DFT results

HSE predicts that Sr2VWO6 [Fm-3m] (remark: not the ground state; doubtful) has an average volume per atom of 12.5 Å3/atom.

GGA-PBEsol predicts that hexagonal RbCd5 [P6/mmm, hexagonal] has an average volume per atom of 26.3 Å3/atom.

SevenNet-0 (machine-learned potential) predicts that monoclinic BaBi2S2O4 [C2, monoclinic] has an average volume per atom of 21.4 Å3/atom.

GGA-PBEsol gives cubic IrIn2 [Fm-3m, cubic] an average volume per atom of 21.1 Å3/atom.

r²SCAN predicts that Sr2LiO2Br [R-3m] has an average volume per atom of 22.0 Å3/atom.

When Cu2CdSnSe4 (I-42m) is measured, the volume is 24.26 Å³/atom (diffraction). PET-OMAD-S+D3(BJ) (machine-learned potential) gives stannite copper cadmium tin selenide an average volume per atom of 23.2 Å3/atom.

r²SCAN gives cubic Ag3AsSe4 [P-43m, cubic] an average volume per atom of 26.2 Å3/atom.

PET-OMat-S (machine-learned potential) gives tetragonal LaRuGeN [P4/nmm, tetragonal] an average volume per atom of 17.7 Å3/atom.